| formula | symmetry | case | theory | average volume per atom [Å^3/atom] | measured |
|---|---|---|---|---|---|
| monoclinic CoSb2 | P21/c | +2.4% uniaxial strain along [100] | r²SCAN | 20.3 | - |
| ordered LiInSe0.5S1.5 | C2, no. 5 | - | PBEsol | 23.2 | - |
| ordered NiSi0.25Ge0.75 | Pm, no. 6 | - | PET-OMat-S (machine-learned potential) | 13.3 | - |
| ReMoSe4 | P-6m2, no. 187 | - | optB88-vdW | 21.3 | - |
| ScHgC2 | P4/nmm, no. 129 | - | PBE | 16.7 | - |
| chalcopyrite zinc silicon arsenide | - | ε_biax = -2% in the (001) plane | PET-OMat-S (machine-learned potential) | 21.7 | - |
| TaMo7 | C2/m | - | r²SCAN | 15.9 | - |
| ordered In0.5Ga0.5As0.5Sb0.5 | Pm, no. 6 | ε_biax = -4.5% in the (010) plane | PET-MAD-S 1.6 (machine-learned potential) | 27.0 | - |
| Sr2HfRuO6 | I4/m | +1.6% uniaxial strain along [100] | PBEsol | 12.8 | - |
| Ga2Te5 (digallium pentatelluride) | I4/m, no. 87 | - | PBE | 33.5 | - |
| ordered In0.75Ga0.25P | P-43m, no. 215 | - | revPBE+D3(BJ) | 23.9 | - |
| hcp copper | - | - | EAM (force field) | 11.9 | Cu (Fm-3m): volume = 11.58 Å³/atom (diffraction) |
| ordered Sn0.1Si0.4Ge0.5 | Cm, no. 8 | - | PBE | 23.4 | - |
| Zn2NCl | P3m1, no. 156 | - | AM05 | 16.1 | - |
| YSc2AlN4 | I-4m2 | - | PBEsol | 11.5 | - |
| BiAlO3 | Imma | - | MACE-MPA-0 (machine-learned potential) | 11.2 | - |
| SiC (silicon carbide) | P-6m2, no. 187 | - | PBEsol | 9.0 | SiC (R3m): volume = 10.36 Å³/atom (diffraction) |
| In4Ga2AsSb5 | P3m1, no. 156 | - | PET-OMAD-S (machine-learned potential) | 31.5 | - |
| Ge8Si7C | Cm | - | LDA | 19.4 | - |
| VTiSi2 | Pmmm, no. 47 | - | MACE-MPA-0 (machine-learned potential) | 13.6 | - |
| LiRuIn2 | Fm-3m, no. 225 | ε_biax = +4.5% in the (110) plane | SevenNet-0 (machine-learned potential) | 18.2 | unstrained LiRuIn2 (Fm-3m): volume = 16.69 Å³/atom (diffraction) |
| VTi3Si4 | Pmmm, no. 47 | ε_biax = +1% in the (001) plane | r²SCAN | 14.1 | - |
| Cd2BeS2Se | P3m1, no. 156 | - | PBE | 23.0 | - |
| WC-type molybdenum monocarbide | - | - | PET-OMat-S (machine-learned potential) | 10.4 | - |
| beta-lithium aluminum hydride | - | - | PBEsol | 8.4 | LiAlH4 (P21/c): volume = 11.47 Å³/atom (diffraction) |
| Al4Hf2C5 | R-3m, no. 166 | - | PBEsol | 11.7 | - |
| trigonal Te | P3121 | -3% uniaxial strain along [1-100] | PBE+D3(BJ) | 31.6 | unstrained Te (P3221): volume = 33.77 Å³/atom (diffraction) |
| GaAlAsSb | P3m1 | - | PBE | 26.7 | - |
| ordered In0.5Ga0.25Al0.25N | P3m1, no. 156 | ε_biax = -0.8% in the (0001) plane | MACE-MPA-0 (machine-learned potential) | 13.4 | - |
| BaGeCO | P3m1 | - | r²SCAN | 20.7 | - |
| Ti4HfCN4 | R3m | -1.5% biaxial strain in the (0001) plane | PET-OMAD-S (machine-learned potential) | 9.7 | - |
| ordered In0.75Ga0.125Al0.125P | Pm, no. 6 | - | PBEsol | 24.1 | - |